{"compound": "alpha-quartz BeF₂", "method": "r2SCAN+rVV10", "theoretical smallest direct gap [eV]": 9.441}
{"compound": "ordered InTe₀.₅Se₀.₅", "space_group": "R3m, rhombohedral", "system": "two-dimensional crystal, 1 ML", "method": "r2SCAN+D3(BJ)", "theoretical smallest direct gap [eV]": 1.579}
{"compound": "rock-salt BaTe", "method": "HSEsol", "theoretical smallest direct gap [eV]": 2.552}
{"compound": "Na₂S (sodium sulfide)", "system": "(111)-oriented slab, approximately 11 Å thick, with Ag on the outermost Na sites", "method": "HSE06@PBE", "theoretical smallest direct gap [eV]": 1.813}
{"compound": "SnBiSbTe₄", "space_group": "R3m, rhombohedral", "system": "two-dimensional crystal, 1 ML", "method": "LDA", "theoretical smallest direct gap [eV]": 0.778}
{"compound": "rock-salt AgCl(110)", "system": "9.6 Å thick film", "method": "PBEsol", "theoretical smallest direct gap [eV]": 0.879, "experimental value": "bulk AgCl (Fm-3m): smallest direct gap = 5.15 eV (single crystal, direct transition at zone centre)"}
{"compound": "wurtzite GaP(112̄0)", "system": "11.5 Å thick film", "method": "HSE06@PBE", "theoretical smallest direct gap [eV]": 2.429, "experimental value": "GaP (wurtzite, P63mc): band gap = 2.13 eV (nanostructure, 4 K)"}
{"compound": "antifluorite Li₂S(111)", "system": "9.9 Å thick film", "method": "HSE03", "theoretical smallest direct gap [eV]": 4.192}
{"compound": "ZrPtS₂Se₂", "space_group": "Pm, monoclinic", "system": "two-dimensional crystal, N = 2 layers", "method": "rev-vdW-DF2", "theoretical smallest direct gap [eV]": 0.787}
{"compound": "ordered In₀.₅Ga₀.₅Te", "space_group": "P6₃mc, hexagonal", "system": "two-dimensional crystal, 1 ML", "method": "HSE06@PBE", "theoretical smallest direct gap [eV]": 2.053}
{"compound": "BN", "space_group": "P6̄m2, hexagonal", "system": "two-dimensional crystal, N = 4 layers", "method": "PBEsol", "theoretical smallest direct gap [eV]": 4.365, "experimental value": "BN (hexagonal layered, P63/mmc): smallest direct gap = 6.36 eV (film, 300 K, photocurrent excitation spectroscopy)"}
{"compound": "ordered Zr₀.₅Ti₀.₅O₂(010)", "space_group": "P2₁/m, monoclinic", "system": "5.8 Å thick film", "method": "HSEsol", "theoretical smallest direct gap [eV]": 5.671, "experimental value": "bulk Zr0.5Ti0.5O2 (alloy, Pbcn): band gap = 3.65 eV (diffuse reflectance at room temperature)"}
{"compound": "ordered Ge₀.₅Si₀.₅O₂(010)", "space_group": "Cmmm, orthorhombic", "system": "15.3 Å thick film", "method": "PBE+D3(BJ)", "theoretical smallest direct gap [eV]": 2.207}
{"compound": "3R-MoSSe", "space_group": "R3m, rhombohedral", "method": "HSEsol", "theoretical smallest direct gap [eV]": 2.156}
{"compound": "GeSiC2", "space_group": "R3m", "system": "(11-20) surface, 4.7 Å film, hydrogen-capped", "method": "PBEsol", "theoretical smallest direct gap [eV]": 2.849}
{"compound": "2H-WTe₂", "method": "r2SCAN", "theoretical smallest direct gap [eV]": 1.108}
{"compound": "ScTaO4", "space_group": "C2/c", "method": "HSE03", "theoretical smallest direct gap [eV]": 5.262}
{"compound": "In₃P₂As(112̄0)", "space_group": "P3m1, trigonal", "system": "4.3 Å thick film", "method": "HSE06@PBE", "theoretical smallest direct gap [eV]": 2.341}
{"compound": "cubic diamond (C)", "system": "(111) slab, H-capped slab of thickness 22.6 Å", "method": "r2SCAN", "theoretical smallest direct gap [eV]": 2.970, "experimental value": "bulk C (diamond, Fd-3m): smallest direct gap = 7.4 eV (300 K)"}
{"compound": "Sb₂S₃", "space_group": "R3̄m, rhombohedral", "system": "two-dimensional crystal, N = 2 layers", "method": "PBE+D3", "theoretical smallest direct gap [eV]": 0.531, "experimental value": "bulk Sb2S3 (Pnma): smallest direct gap = 1.72 eV (single crystal, optical absorption)"}
{"compound": "ordered Na₀.₅Li₀.₅YSe₂(010)", "space_group": "C2/m, monoclinic", "system": "8.1 Å thick film", "method": "HSE06@PBE", "theoretical smallest direct gap [eV]": 3.058}
{"compound": "stishovite (SiO₂)", "space_group": "P4₂/mnm, tetragonal", "method": "GLLB-SC", "theoretical smallest direct gap [eV]": 8.617, "experimental value": "optical gap = 8.75 eV (single crystal, 290 K, optical absorption threshold)"}
{"compound": "ordered Sn₀.₅Si₀.₅O₂(100)", "space_group": "Pmn2₁, orthorhombic", "system": "7.4 Å thick film", "method": "r2SCAN", "theoretical smallest direct gap [eV]": 1.074}
{"compound": "pyrite-type MgTe₂(111)", "space_group": "Pa3̄, cubic", "system": "12.3 Å thick film", "method": "LAK", "theoretical smallest direct gap [eV]": 1.020}